compound; space group; system; theory; result; observed
K3ReO5; R-3; -; r2SCAN; volume per atom 22.1 Å3/atom; -
Cr2Si2O7; P-31m; -; a learned potential, which relaxed it where DFT didn't; "volume from machine-learning force field relaxation without DFT refinement 11.79 Å3/atom; ΔE_f (MLIP-only relaxation) -2.748 eV per atom; energy above hull after MLIP-only relaxation 44 meV atom⁻¹"; -
calcium manganese oxide Ca4MnO5; P4/nmm; -; r2SCAN+U; net magnetic moment μ 0.00 μ_B/atom; -
SrAgGe; P-6m2; -; r2SCAN; "G-modulus 25 GPa; Young's modulus E 63 GPa"; -
B3P; R-3m; -; DD-r2SCANH; calculated electronic band gap 4.51 eV; -
LiMn2O3(OH)3; Cm; -; r2SCAN; net magnetic moment μ 0.00 μ_B/atom; -
LiAlSi3O8; P-4; -; HSE06; calculated lowest direct bandgap 7.45 eV; -
LiFe6Ge4; R-3m; -; r2SCAN; volume per atom 13.1 Å3/atom; volume 13.13 Å³/atom (diffraction)
yttrium gold silicide YAuSi; P63/mmc; compare: elements; LDA; "V_LDA 19.41 Å3/atom; LDA-calculated formation enthalpy ΔH_f at 0 K -0.929 eV per atom"; YAuSi (P63mc): volume 20.03 Å³/atom (diffraction)
lithium beryllium nitride LiBeN; P213; -; r2SCAN, from the elastic constants; "polycrystalline longitudinal sound velocity 10.61 km s⁻¹; S-wave velocity V_S of the polycrystalline aggregate 6.52 km s⁻¹; Debye characteristic temperature from elastic data 1083 K"; -
intermetallic Ba5Ni2Pb; I4/mcm; -; r2SCAN; volume per atom 37.5 Å3/atom; -
radium chromium oxide RaCrO3; P63/mmc; -; r2SCAN+U; "largest site-resolved magnetic moment 1.75 μ_B; magnetic polarization J 0.32 T; magnitude of the spin polarisation P at the Fermi energy 100 %; E(lowest non-FM order) − E(FM) 7 meV per magnetic atom"; -
zirconium molybdenum silicide ZrMoSi; Pnma; -; r2SCAN; "G-modulus 107.2 GPa; Young's modulus E 270 GPa"; -
copper manganese fluoride CuMnF6; P-1; -; PBE; formation enthalpy -2.02 eV per atom; -
lithium rhenium oxide Li2ReO3; P4/mmm; -; r2SCAN; calculated electronic band gap 0.79 eV; -
LiBC2O6; C2221; -; HSE06; calculated electronic band gap 7.88 eV; -